Formula & Space group & System & Method & Result & experimental value \\
\hline
trigonal RbInW2O8 & P-3m1 & vanadium on the W site, 1 out of 6 & BEEF-vdW & net spin moment of the cell 1 μB; largest spin moment on one atom 0.414 μB & - \\
perovskite CsCaH3 & Pm-3m & - & HSE06 & lattice constant a 4.613 Å; density 2.978 g/cm³; mean distance to the nearest neighbour 2.497 Å; mean distance from Cs to its 12 nearest neighbours 3.262 Å & a = 4.617 Å (powder diffraction) \\